DFT results

Task: estimate the r²SCAN+rVV10 result for Mo<sub>3</sub>S<sub>8</sub>W (space group #187).
Answer: bulk modulus 58 GPa

Task: estimate the DFT (r2SCAN) result for NbAs (space group I41md).
Answer: bulk modulus 172 GPa
As measured, it has a bulk modulus of 180 GPa (tetragonal, high-pressure XRD).

Q: What does DFT (PBEsol) give for Cu<sub>2</sub>S<sub>2</sub>Sr (space group #139) (in the unit cell of BaCu<sub>2</sub>S<sub>2</sub>)?
A: The bulk modulus is 59 GPa.

Task: estimate the PET-MAD-S 1.6+D3(BJ) (machine-learned potential) result for BiSb3Se2Te4 (space group Pm).
Answer: bulk modulus 29 GPa

Task: estimate the PET-OMat-S (machine-learned potential) result for In2BSb3 (space group Imm2).
Answer: bulk modulus 49 GPa

Task: estimate the PET-OMat-S (machine-learned potential) result for CoNi<sub>9</sub>Pt<sub>2</sub> (space group #65).
Answer: bulk modulus 203 GPa

Q: What does MACE-MPA-0 (machine-learned potential) give for FeMgO<sub>8</sub>Ti<sub>4</sub> (space group #216)?
A: The bulk modulus is 184 GPa.

Task: estimate the DFT (PBEsol) result for InAlN2 (space group P-4m2).
Answer: bulk modulus 166 GPa

Task: estimate the DFT (PBEsol) result for WS<sub>3</sub> (tungsten trisulphide) (space group #191).
Answer: bulk modulus 78 GPa

Q: What does PBEsol+D3 give for Mg<sub>4</sub>S<sub>3</sub>Te (space group #156)?
A: The bulk modulus is 53 GPa.

Q: What does MACE-MPA-0 (machine-learned potential) give for PdSi (palladium monosilicide) (space group #198)?
A: The bulk modulus is 116 GPa.

Q: What does MACE-MPA-0 (machine-learned potential) give for TaTe<sub>4</sub> (tantalum tetratelluride) (space group #124)?
A: The bulk modulus is 39 GPa.